Q: What does DFT-PBE give for Pb₃Sn₂Se₂Te₃ (I4mm) (-1.5% uniaxial strain along [110])?
A: The average transverse strain is 0.184 %.

Task: estimate the DFT-PBE result for EuOs₄Sb₁₂ (Im3̄) (+2% uniaxial strain along [111]).
Answer: total magnetic moment per atom 0.36 Bohr magnetons per atom
Experiment gives unstrained EuOs4Sb12 (Im-3) a saturation moment per atom of 0.3529 μB (1.8 K, magnetisation).

Q: What does PBE+D4 give for bismuth(III) oxide (P3̄m1) (at 4.5 GPa)?
A: The V/N is 15.1 A^3/atom.
Measurements on Bi2O3 (P-421c) at ambient pressure find a volume of 16.91 Å³/atom (diffraction).

Q: What does DFT-PBE give for ErCrFe₁₁ (Imm2) (remark: 4f levels left out)?
A: The calculated band gap on the k-point mesh, which may exceed the true gap (0 if below 0.1 eV) is 0.00 eV.

Q: What does PET-MAD-S 1.6 (machine-learned potential) give for Ba₂LaTaO₆ (C2/m) (-1% biaxial strain in the (001) plane)?
A: The V/N is 16.0 A^3/atom.

Q: What does DFT (r2SCAN) give for RuNbO₄ (Cmmm) (-1.2% biaxial strain in the (001) plane)?
A: The total magnetic moment per atom is 0.19 Bohr magnetons per atom.

Q: What does LDA (VWN) give for In₂AlPAs₂ (P3m1) (remark: doubtful: the gap is so narrow that the bands may be crossed or inverted)?
A: The calculated bandgap energy is 0.12 eV.

Q: What does PET-MAD-S 1.6 (machine-learned potential) give for SbGa₃N₄ (Pm)?
A: The frequency of the lowest Γ-point optical mode (negative values denote imaginary frequencies) is 102.9 cm⁻¹.

Task: estimate the hybrid DFT (HSE06) result for Cu₂CdSnO₄ (P3̄m1) (-0.75% biaxial strain in the (0001) plane).
Answer: calculated bandgap energy 0.00 eV

Q: What does Vashishta (force field) give for zinc-blende indium phosphide (F4̄3m) (+0.5% biaxial strain in the (001) plane)?
A: The elastic strain energy is 0.372 meV/atom and the mean in-plane stress σ∥ (positive = tensile) is 0.469 GPa.

Task: estimate the HSE06@PBE result for ZrSnO₄ (P3̄m1).
Answer: calculated bandgap energy 3.61 eV

Task: estimate the WC result for yttrium tantalate (Cmmm).
Answer: V/N 13.1 A^3/atom
In the lab, YTaO4 (P2/c) shows a volume of 12.25 Å³/atom (diffraction).

Task: estimate the HSE06@PBE result for AlBN₂ (P3m1) (-2% biaxial strain in the (0001) plane).
Answer: calculated bandgap energy 4.93 eV

Q: What does GW (G0W0@LDA) give for cubic cadmium fluoride (+0.8% biaxial strain in the (111) plane)?
A: The calculated minimum direct energy gap is 6.308 eV.
When unstrained CdF2 (Fm-3m) is measured, the smallest direct gap is 8.4 eV.

Q: What does DFT (LDA) give for PbCdSSe (P3m1) (+1% uniaxial strain along [11-20], other dimensions held)?
A: The calculated bandgap energy is 0.43 eV.

Task: estimate the DFT-PBEsol result for a nanosheet of copper(I) tetrathiomolybdate.
Answer: mean nearest-neighbour distance 2.244 Å, thickness excluding van der Waals radii 2.572 Å, lattice constant a 5.342 Å and mean distance d_avg of the 4 nearest atoms from the Mo site 2.227 Å